Calculated properties

Q: What does GGA-PBEsol give for Zr3ScFe2Pd2 (space group I4mm)?
A: The DOS near E_F (about ±0.4 eV) is 0.803 states/eV per atom, the degree of spin polarisation around E_F is 12.77 %, the isotropic shear modulus μ (Hill approximation) is 39.21 GPa, the Young's modulus E in the Hill approximation is 107.8 GPa, the highest zone-center phonon frequency of the computed cell is 258.2 cm^-1 and the maximum local spin moment is 0.916 μ_B.

Q: What does LDA give for A15 Nb3Au (+1.5% equibiaxial strain in (111))?
A: The cell volume per atom is 17 Å³/atom.
Measurements on unstrained Nb3Au (Pm-3n) find a volume of 17.73 Å³/atom (diffraction).